Simulation summary

Mg2AsO5 in Pnnm, -1% uniaxial strain along [010] by PBEsol => lattice parameter a 8.244 angstrom, lattice parameter b 8.305 angstrom, cell parameter along the c axis 6.157 angstrom, crystal density 3.207 g cm⁻³, average nearest-neighbor distance 1.809 angstrom, shortest As–neighbor distance in the first coordination shell 1.711 angstrom
PtSn4-type IrSn₄ by r²SCAN => lattice parameter a 6.346 angstrom, lattice parameter b 11.66 angstrom, cell parameter along the c axis 6.282 angstrom, crystal density 9.534 g cm⁻³, average nearest-neighbor distance 2.761 angstrom, shortest Ir–neighbor distance in the first coordination shell 2.761 angstrom
Sn₂S₃Se, isolated sheet by PBEsol => lattice parameter a 3.685 angstrom, lattice parameter b 6.376 angstrom, average nearest-neighbor distance 2.592 angstrom, vertical height h between the lowest and highest atoms 3.095 angstrom
BiNbO₄ in Pnna by PBE => lattice parameter a 5.806 angstrom, lattice parameter b 11.81 angstrom, cell parameter along the c axis 5.075 angstrom, crystal density 6.984 g cm⁻³, average nearest-neighbor distance 1.957 angstrom [experimental value: a = 5.683, b = 11.717, c = 4.985 Å (diffraction, on the paper's own axes); BiNbO4 (phase not stated): density = 7.297 g/cm³ (from XRD lattice parameters)]
Hg₃Cd₃STe₅ in Pmmm, pressure: 3 GPa by r²SCAN => lattice parameter a 4.125 angstrom, lattice parameter b 5.968 angstrom, cell parameter along the c axis 12.52 angstrom, crystal density 8.667 g cm⁻³, average nearest-neighbor distance 2.883 angstrom, shortest Cd–neighbor distance in the first coordination shell 2.728 angstrom
V₂SnGe in Pmmm, pressure: 8 GPa by PBEsol => lattice parameter a 3.395 angstrom, lattice parameter b 3.926 angstrom, cell parameter along the c axis 4.482 angstrom, crystal density 8.151 g cm⁻³, average nearest-neighbor distance 2.595 angstrom, shortest V–neighbor distance in the first coordination shell 2.595 angstrom
AuCu₃Sn₄ in P2/m by PBEsol => lattice parameter a 5.136 angstrom, lattice parameter b 4.195 angstrom, cell parameter along the c axis 7.201 angstrom, crystal density 9.230 g cm⁻³, average nearest-neighbor distance 2.616 angstrom, interaxial angle β in the conventional cell 90.24 °
VSn₂S₆ in P3̄m1, biaxially strained by +1% in the (0001) plane by PBE+D3(BJ) => lattice parameter a 3.585 angstrom, cell parameter along the c axis 16.83 angstrom, crystal density 4.260 g cm⁻³, average nearest-neighbor distance 2.518 angstrom, shortest S–neighbor distance in the first coordination shell 2.431 angstrom, distance from S to its farthest first-shell neighbor 2.561 angstrom
PbTiCSn in Pmm2, at 1 GPa by PBE+D3(BJ) => lattice parameter a 3.465 angstrom, lattice parameter b 3.510 angstrom, cell parameter along the c axis 7.040 angstrom, crystal density 7.481 g cm⁻³, average nearest-neighbor distance 2.262 angstrom, shortest Sn–neighbor distance in the first coordination shell 2.145 angstrom
ZrTiO₄ in R3̄m, pressure: 6 GPa by PBEsol => lattice parameter a 3.488 angstrom, cell parameter along the c axis 16.67 angstrom, crystal density 5.761 g cm⁻³, average nearest-neighbor distance 2.071 angstrom, shortest Zr–neighbor distance in the first coordination shell 2.151 angstrom, distance from Zr to its farthest first-shell neighbor 2.171 angstrom [experimental value: ZrTiO4 (orthorhombic, Pbcn) at ambient pressure: density = 5.15 g/cm³ (theoretical density from unit cell)]
Hg₅Se₄Te in I4̄m2 by PBEsol => lattice parameter a 4.413 angstrom, cell parameter along the c axis 30.74 angstrom, crystal density 8.022 g cm⁻³, average nearest-neighbor distance 2.677 angstrom, shortest Te–neighbor distance in the first coordination shell 2.789 angstrom, distance from Te to its farthest first-shell neighbor 2.789 angstrom
TiMoGe₂Si₂ in C2, biaxially strained by -1.2% in the (100) plane by PBEsol => lattice parameter a 4.768 angstrom, lattice parameter b 8.271 angstrom, cell parameter along the c axis 4.867 angstrom, crystal density 6.771 g cm⁻³, average nearest-neighbor distance 2.533 angstrom, shortest Ti–neighbor distance in the first coordination shell 2.548 angstrom
Si2O3H2 in R-3, +1.2% uniaxial strain along [0001] by r2SCAN+D3(BJ) => lattice parameter a 8.833 angstrom, cell parameter along the c axis 14.94 angstrom, crystal density 2.095 g cm⁻³, average nearest-neighbor distance 1.526 angstrom, shortest Si–neighbor distance in the first coordination shell 1.452 angstrom, distance from Si to its farthest first-shell neighbor 1.625 angstrom [experimental value: unstrained Si2O3H2 (R-3): density = 1.88 g/cm³ (293 K); unstrained Si2O3H2 (R-3): a = 9.053, c = 15.149 Å (29 K, diffraction)]
HfZr₄NbN₆ in Cm by r²SCAN => lattice parameter a 16.66 angstrom, lattice parameter b 3.214 angstrom, cell parameter along the c axis 5.582 angstrom, crystal density 8.487 g cm⁻³, average nearest-neighbor distance 2.248 angstrom, interaxial angle β in the conventional cell 109.5 °
PtGe₂ in Pnnm by PBE => lattice parameter a 5.825 angstrom, lattice parameter b 6.279 angstrom, cell parameter along the c axis 2.993 angstrom, crystal density 10.33 g cm⁻³, average nearest-neighbor distance 2.535 angstrom [experimental value: a = 5.779, b = 6.197, c = 2.914 Å (diffraction, on the paper's own axes)]
KLaSn₂O₆ in Amm2, biaxially strained by -2% in the (010) plane by PBE => lattice parameter a 8.101 angstrom, lattice parameter b 5.879 angstrom, cell parameter along the c axis 5.679 angstrom, crystal density 6.279 g cm⁻³, average nearest-neighbor distance 2.183 angstrom, shortest K–neighbor distance in the first coordination shell 2.839 angstrom
In₂AlAsSb₂ in Pm, biaxially strained by -0.5% in the (010) plane by PBE => lattice parameter a 7.741 angstrom, lattice parameter b 4.491 angstrom, cell parameter along the c axis 10.95 angstrom, crystal density 5.015 g cm⁻³, average nearest-neighbor distance 2.663 angstrom, shortest Al–neighbor distance in the first coordination shell 2.597 angstrom
Mo₄S₅Se₃ in Pm by PBE+D3(BJ) => lattice parameter a 5.527 angstrom, lattice parameter b 3.196 angstrom, cell parameter along the c axis 12.41 angstrom, crystal density 5.918 g cm⁻³, average nearest-neighbor distance 2.430 angstrom, interaxial angle β in the conventional cell 90.45 °
InAl₃N₄ in P3m1, biaxially strained by -1.5% in the (0001) plane by PBEsol => lattice parameter a 3.159 angstrom, cell parameter along the c axis 10.55 angstrom, crystal density 4.585 g cm⁻³, average nearest-neighbor distance 1.908 angstrom, shortest In–neighbor distance in the first coordination shell 2.060 angstrom, distance from In to its farthest first-shell neighbor 2.176 angstrom
BiTe in R3̄m, biaxially strained by +1.5% in the (0001) plane by PBEsol => lattice parameter a 4.852 angstrom, cell parameter along the c axis 9.401 angstrom, crystal density 8.749 g cm⁻³, average nearest-neighbor distance 3.210 angstrom, shortest Te–neighbor distance in the first coordination shell 3.210 angstrom, distance from Te to its farthest first-shell neighbor 3.210 angstrom [experimental value: unstrained BiTe (tsumoite, P-3m1): density = 8.23 g/cm³ (calculated from X-ray cell)]
Pb₂ZrTiO₆ in P4mm, biaxially strained by -1% in the (001) plane by PBEsol => lattice parameter a 3.949 angstrom, cell parameter along the c axis 8.602 angstrom, crystal density 8.040 g cm⁻³, average nearest-neighbor distance 2.053 angstrom, shortest Ti–neighbor distance in the first coordination shell 1.763 angstrom, distance from Ti to its farthest first-shell neighbor 1.763 angstrom
HfTiO₄ in R3̄m, pressure: 15 GPa by PBEsol => lattice parameter a 3.435 angstrom, cell parameter along the c axis 16.50 angstrom, crystal density 8.583 g cm⁻³, average nearest-neighbor distance 2.051 angstrom, shortest Hf–neighbor distance in the first coordination shell 2.115 angstrom, distance from Hf to its farthest first-shell neighbor 2.136 angstrom [experimental value: HfTiO4 (Pbcn) at ambient pressure: density = 7.21 g/cm³]
Y₂CoGa₈ in P4/mmm, biaxially strained by +2.4% in the (110) plane by LDA => lattice parameter a 4.147 angstrom, cell parameter along the c axis 11.12 angstrom, crystal density 6.904 g cm⁻³, average nearest-neighbor distance 2.677 angstrom, shortest Co–neighbor distance in the first coordination shell 2.435 angstrom, distance from Co to its farthest first-shell neighbor 2.435 angstrom [experimental value: unstrained Y2CoGa8 (tetragonal Ho2CoGa8 type, P4/mmm): a = 4.249, c = 11.053 Å (powder XRD)]
TaO₂F in P4₂/mmc, biaxially strained by +3% in the (001) plane by PBE => lattice parameter a 4.097 angstrom, cell parameter along the c axis 7.742 angstrom, crystal density 5.928 g cm⁻³, average nearest-neighbor distance 1.992 angstrom, shortest O–neighbor distance in the first coordination shell 1.936 angstrom, distance from O to its farthest first-shell neighbor 2.048 angstrom
Eu₃MoC₇ in Cmcm by PBE+U => lattice parameter a 3.879 angstrom, lattice parameter b 13.34 angstrom, cell parameter along the c axis 13.04 angstrom
InGaAl₂O₆ in R3, uniaxially strained by +2% along [0001] by r²SCAN => lattice parameter a 5.000 angstrom, cell parameter along the c axis 13.68 angstrom, crystal density 5.625 g cm⁻³, average nearest-neighbor distance 1.920 angstrom, shortest O–neighbor distance in the first coordination shell 1.888 angstrom, distance from O to its farthest first-shell neighbor 2.264 angstrom
HgPb₂Sn in Cm, pressure: 6 GPa by PBEsol => lattice parameter a 5.893 angstrom, lattice parameter b 3.274 angstrom, cell parameter along the c axis 10.46 angstrom, crystal density 12.19 g cm⁻³, average nearest-neighbor distance 3.089 angstrom, shortest Pb–neighbor distance in the first coordination shell 3.100 angstrom
Fe₆SnGe₂Si₃ in P3m1 by PBEsol => lattice parameter a 4.993 angstrom, cell parameter along the c axis 7.596 angstrom, crystal density 6.918 g cm⁻³, average nearest-neighbor distance 2.389 angstrom
NbMo5N6 in C2/m, +3% uniaxial strain along [001] by r²SCAN => lattice parameter a 12.45 angstrom, lattice parameter b 2.840 angstrom, cell parameter along the c axis 7.789 angstrom, crystal density 8.816 g cm⁻³, average nearest-neighbor distance 2.162 angstrom, shortest Mo–neighbor distance in the first coordination shell 2.142 angstrom
AlN, uniaxially strained by -1.5% along [112̄0] by PBE => lattice parameter a 3.127 angstrom, cell parameter along the c axis 5.031 angstrom, crystal density 3.227 g cm⁻³, average nearest-neighbor distance 1.893 angstrom, shortest N–neighbor distance in the first coordination shell 1.893 angstrom, distance from N to its farthest first-shell neighbor 1.912 angstrom [experimental value: unstrained AlN (point group 6mm, P63mc): density = 3.26 g/cm³; unstrained AlN (wurtzite, P63mc): a = 3.112 Å]
GeSiO₄ in P3̄m1 by PBE => lattice parameter a 5.441 angstrom, cell parameter along the c axis 9.000 angstrom, crystal density 2.370 g cm⁻³, average nearest-neighbor distance 1.661 angstrom
AlSb in R3̄m, pressure: 2 GPa by r²SCAN => lattice parameter a 3.219 angstrom, cell parameter along the c axis 14.62 angstrom, crystal density 5.647 g cm⁻³, average nearest-neighbor distance 3.064 angstrom [experimental value: AlSb (F-43m) at ambient pressure: density = 4.26 g/cm³ (300 K)]